First-principles data

Crystal; Symmetry; Case; Method; Remark; Calculated bandgap energy [eV]; lab value
rhombohedral Hf2Ti2CrC5; No. 166; +2% biaxial strain in the (0001) plane; DFT (PBE); -; 0.00; -
rhombohedral AlH3 (aluminum trihydride); No. 167; -; WC; -; 2.08; optical gap = 3.72 eV (powder, UV-vis diffuse reflectance absorption edge)
CsRbCu2Hf2N4; I-42m; +1% biaxial strain in the (001) plane; DFT (PBE); -; 0.16; -
tetragonal BiCuSeO; No. 129; -3% biaxial strain in the (110) plane; HSE06 hybrid DFT; -; 1.19; unstrained BiCuSeO (tetragonal ZrCuSiAs type, P4/nmm): band gap = 0.8 eV (powder, 300 K, UV-Vis diffuse reflectance)
monoclinic Mg2ZnCl6; No. 12; +1% biaxial strain in the (100) plane; DFT-LDA; -; 4.31; -
orthorhombic InBN2; No. 51; -; rev-vdW-DF2; -; 0.30; -
orthorhombic ordered Na0.25Li0.75H; No. 47; -1.5% biaxial strain in the (100) plane; DFT (PBE); -; 3.42; -
Sc2AlN3; Immm; +6.75% shear strain between [001] and [100]; HSE06 hybrid DFT; -; 1.52; -
rhombohedral moly disulfide; -; -0.75% biaxial strain in the (0001) plane; GFN1-xTB (tight binding); doubtful: it relaxed to a cell whose proportions differ from the given one's by over 8%; 1.15; -
monoclinic Ga4P2SbAs; No. 8; +2.4% biaxial strain in the (001) plane; DFT (PBEsol); doubtful: the gap is so narrow that the bands may be crossed or inverted; 0.03; -
RuTiSn; P63/mmc; -; RPBE; -; 0.00; -
Sr2ZrSnO6; I4/m; -; mBJ; -; 5.30; -
rhombohedral Li4PCl; No. 166; +2% biaxial strain in the (0001) plane; DFT (PBEsol); -; 0.65; -
trigonal ordered ZnSe0.5Te0.5; No. 156; +2% biaxial strain in the (10-10) plane; HSE06@PBE; -; 1.01; unstrained ZnSe0.5Te0.5 (alloy, F-43m): band gap = 2.3 eV
orthorhombic SrGaAlTe4; No. 23; on the lattice of BaGaAlTe4; HSE06@PBE; doubtful; 1.42; -
zinc-blende AlP; F-43m; -2% biaxial strain in the (001) plane; GW (G0W0@PBE); -; 2.13; unstrained AlP (F-43m): band gap = 2.5 eV (0 K)